Lattice constant a, by material and method

### hexagonal YPdAl (P-62m)
| source | value | notes |
|---|---|---|
| GGA-PBEsol | 7.067 Å | calculated |
| r2SCAN meta-GGA | 7.327 Å | calculated |
| GGA-PBE | 7.173 Å | calculated |
| experiment | 7.22 Å | 300 K, X-ray powder diffraction |

### Hf3Ir5B2 (P4/mbm)
| source | value | notes |
|---|---|---|
| r2SCAN meta-GGA | 9.234 Å | calculated |
| experiment | 9.261 Å | diffraction |
| experiment | 9.264 Å | single crystal, single-crystal X-ray diffraction |

### Y5Ga3 (P63/mcm)
| source | value | notes |
|---|---|---|
| r2SCAN meta-GGA | 8.61 Å | calculated |
| experiment | 8.567 Å | Si3Mn5 type |

### MoAl5 (R-3c)
| source | value | notes |
|---|---|---|
| GGA-PBEsol | 4.914 Å | calculated |
| GGA-PBE | 4.95 Å | calculated |
| r2SCAN meta-GGA | 4.902 Å | calculated |
| experiment | 4.951 Å | diffraction |

### hexagonal MnPtGa
| source | value | notes |
|---|---|---|
| revPBE | 4.374 Å | calculated |
| PBE0 | 4.366 Å | calculated |
| HSE06 hybrid DFT | 4.363 Å | calculated |
| OFR2 | 4.294 Å | calculated |
| vdW-DF2 | 4.464 Å | calculated |
| LAK | 4.38 Å | calculated |
| BLYP | 4.398 Å | calculated |
| r²SCANh | 4.341 Å | calculated |
| experiment | 4.328 Å | diffraction |
| experiment | 4.334 Å | single crystal, 300 K, single-crystal X-ray diffraction |
| experiment | 4.331 Å | 300 K, neutron powder diffraction |

### TiRe (Pm-3m)
| source | value | notes |
|---|---|---|
| GGA-PBEsol | 3.082 Å | calculated |
| r2SCAN meta-GGA | 3.105 Å | calculated |
| experiment | 3.104 Å | diffraction |
| experiment | 3.118 Å | diffraction |

### NaCl-type LuS
| source | value | notes |
|---|---|---|
| GGA-PBEsol | 5.307 Å | calculated |
| r2SCAN meta-GGA | 5.36 Å | calculated |
| GGA-PBE | 5.384 Å | calculated |
| experiment | 5.35 Å | cubic |
| experiment | 5.348 Å | diffraction |
| experiment | 5.32 Å | diffraction |
| experiment | 5.323 Å | diffraction |

### TiP-type HfAs (P63/mmc)
| source | value | notes |
|---|---|---|
| GGA-PBEsol | 3.757 Å | calculated |
| r2SCAN meta-GGA | 3.787 Å | calculated |
| experiment | 3.765 Å | powder X-ray diffraction |
| experiment | 3.765 Å | TiAs type, 298 K |